Computed values

Calculations on InBiO4 (P2/c) (+3% biaxial strain in the (001) plane) with r2SCAN meta-GGA yield a strain energy E_s of 15.99 meV per atom and a mean biaxial stress (tension positive) of 6.203 GPa.
Calculations on zinc metatitanate (ZnTiO₃) (Pnma) with HSE06 hybrid DFT yield a theoretical VBM–CBM gap of 3.79 eV. Measurements on ZnTiO3 (R-3) find a band gap of 3.1 eV.
Calculations on Ac2SeSBr2 (P-4m2) (+1% biaxial strain in the (001) plane) with r2SCAN+D3(BJ) yield a volume of 32.9 Å3/atom.
With SevenNet-l3i5 (machine-learned potential), we obtain for MgZn₃Te₄ (P4̄m2) a volume of 30.8 Å3/atom.
With HSE06+D3(BJ), we obtain for Hf₄ZrS₉Te (P3m1) (remark: without LO-TO splitting) a highest-frequency Γ mode without LO–TO splitting of 367 cm⁻¹.
With r2SCAN meta-GGA, we obtain for YAgSe₂ (P2/m) (keeping the YAgS₂ lattice) a theoretical VBM–CBM gap of 1.48 eV.
Calculations on TaCrC (P3m1) with DFT (PBEsol) (remark: without LO-TO splitting) yield a highest-frequency Γ mode without LO–TO splitting of 685 cm⁻¹.
With PET-OMAD-S (machine-learned potential), we obtain for CuAgAl2Te4 (I-4) a B_0 of 52 GPa.
With HSE06+BSE, we obtain for KClF₂ (R3̄m) a ground-state direct-exciton binding energy of 4.782 eV and an energy of the lowest optically active exciton of 4.553 eV.
Calculations on NiCu₂In₄ (R3̄m) with DFT (PBEsol) yield a DOS within ~0.2 eV of E_F of 0.428 states/eV per atom.
With SevenNet-0 (machine-learned potential), we obtain for YNi₂In (P6₃/mmc) a min. optical phonon freq. at Γ (imag. as negative) of 71.04 cm⁻¹.
With DFT (PBEsol), we obtain for Bi2Ti4O11 (C2/m) (-1% uniaxial strain along [010]) (remark: without LO-TO splitting) a highest-frequency Γ mode without LO–TO splitting of 882 cm⁻¹.
Calculations on Hf₂S₃Se (Pm) (ε_biax = -2.25% in the (100) plane, all other strains zero) with CAM-B3LYP yield a theoretical VBM–CBM gap of 3.78 eV.
With r2SCAN meta-GGA, we obtain for Zr₂TiNi (P4/mmm) a ΔH_f of -0.15 eV per atom.
Calculations on Sr₂Au₂Zn₃Si₃ (C2) with DFT-LDA yield a ΔH_f of -0.42 eV per atom.
With DFT (PBEsol), we obtain for HfAu₃S₄ (P4̄3m) (remark: without LO-TO splitting) a highest-frequency Γ mode without LO–TO splitting of 338 cm⁻¹.
Calculations on Zn₂SeTe (I4̄2d) with r2SCAN meta-GGA yield a volume of 25.5 Å3/atom.
Calculations on 2H-silver aluminum oxide (-0.75% isotropic strain within the (112̄0) plane) with DFT (PBEsol) yield a static relative permittivity of 10.7.
Calculations on ScCl2Br (C2/m) with MS0 (remark: doubtful: it includes the strain energy of another functional's geometry) yield a ΔH_f of -2.20 eV per atom.
With DFT (PBEsol), we obtain for KCuO (I4/mmm) (-1.5% isotropic strain within the (001) plane) a volume of 18.8 Å3/atom. Experimentally, unstrained KCuO (I4/mmm) has a volume of 19.82 Å³/atom (diffraction).
With HSE06 hybrid DFT, we obtain for SiSn (P6₃mc) (-1.5% isotropic strain within the (0001) plane) a theoretical VBM–CBM gap of 0.94 eV.
Calculations on In₄GaP₃As₂ (R3m) (+1.5% uniaxial strain parallel to [112̄0]) with MACE-MPA-0 (machine-learned potential) yield a strain energy E_s of 1.265 meV per atom and a uniaxial normal stress (compression negative) of 1.008 GPa.
Calculations on Mo₃W₂Al (P4/mmm) with PET-OMat-S (machine-learned potential) yield a shear modulus (VRH average) of 85.14 GPa, an E_VRH of 226.8 GPa, a single-crystal elastic constant C11 of 347.9 GPa, a single-crystal elastic constant C12 of 168.6 GPa, a single-crystal elastic constant C13 of 175.6 GPa and a single-crystal elastic constant C33 of 293.4 GPa.
With r2SCAN meta-GGA, we obtain for Sr₂ZnO₃ (Pnma) a static relative permittivity of 13.2.
With vdW-DF-cx, we obtain for BaPt₂Ga₂ (I4/mmm) (keeping the BaAu₂Ga₂ lattice) a DOS within ~0.2 eV of E_F of 0.558 states/eV per atom.
With r2SCAN+D4, we obtain for In₅N₄P (R3m) (-0.75% uniaxial strain parallel to [0001]) a volume of 17.1 Å3/atom.
Calculations on Mg₆HgS₆Se (R3m) with DFT (PBEsol) yield a θ_D^el of 274.5 K.
Calculations on Ca₂Ag₂SeTeF₂ (P4mm) with DFT (PBEsol) (remark: without LO-TO splitting) yield a highest-frequency Γ mode without LO–TO splitting of 284 cm⁻¹.
With HISS, we obtain for Al₃InO₄ (Amm2) a volume of 13.8 Å3/atom.
Calculations on β-cristobalite silicon dioxide (I4̄2d) (+1.5% isotropic strain within the (100) plane) with Tersoff (force field) yield a strain energy E_s of 3.223 meV per atom and a mean biaxial stress (tension positive) of 2.153 GPa.
Calculations on Lu₂BrClI₄ (Pm) with mTASK (remark: doubtful) yield a CBM effective mass of 0.96 m0.
With DFT (PBEsol), we obtain for Hf₃CuZn₂ (P4/mmm) a min. optical phonon freq. at Γ (imag. as negative) of 76.88 cm⁻¹.